* AlAsCdSe (R3m): DFT-HSE06 calculated band gap 1.9 eV
* MgGeAs2 (magnesium germanium arsenide) (I-42d): DFT-HSE06 calculated band gap 1.5 eV
* Na2MnSiO4 (sodium manganese silicate) (Pc): r²SCAN+U calculated band gap 3.0 eV
* BaNi4O8 (R-3m): r²SCAN+U calculated band gap 0.5 eV
* Tb2PdO4 (Cmce): DFT-HSE06 (remark: 4f levels left out) calculated band gap 1.9 eV
* ordered Mg0.5Hg0.5O (R-3m): r²SCANh calculated band gap 3.1 eV
* Cl18K2Nb5SrTa (P1): DFT-HSE06 calculated band gap 1.7 eV
* Hg3Mg8RuS12 (P1): DFT-r2SCAN calculated band gap 0.6 eV
* In7Mg8S4SbSe16 (P3m1): HSE06+D3 calculated band gap 0.9 eV
* Al4C4Si (P6_3mc): an optimally tuned hybrid calculated band gap 2.2 eV; vs lab value: band gap 2.4 eV (hexagonal, single crystal, UV-Vis-NIR transmittance)
* IrPS (P2_13): DFT-HSE06 calculated band gap 2.7 eV
* ordered Bi2Te2.5Se0.5 (C2/m): r²SCAN+rVV10 calculated band gap 0.0 eV